Within PBEsol, YSc2In2N5 [Cm] is found to have a heat of formation of -1.12 eV/atom.
Within r2SCAN, orthorhombic Ca3 Se1 Si1 [Imma] is found to have an a-axis lattice constant of 7.418 Å, a cell length b of 11.40 Å, a cell parameter along the c axis of 7.312 Å, a mass density of 2.441 g/cm^3, a nearest-neighbor distance averaged over all atoms of 2.849 Å and a minimum first-shell coordination distance d_min of Si of 2.914 Å.
Within PET-MAD-S 1.6 (machine-learned potential), rhombohedral Cu1 Ir1 Sc4 Zn2 [R3̄m] is found to have a modulus of rigidity (Hill average) of 45.67 GPa, a polycrystalline Young's modulus (Hill) of 117.2 GPa, an elastic stiffness constant C11 of 155.2 GPa, an elastic stiffness constant C12 of 59.43 GPa, an elastic stiffness constant C13 of 53.59 GPa and an elastic stiffness constant C33 of 168.1 GPa.
rutile-type tungsten dioxide was studied in RPBE, where its volume equals 11.4 A^3/atom. As measured, WO2 (P21/c) has a volume of 11.09 Å³/atom (diffraction).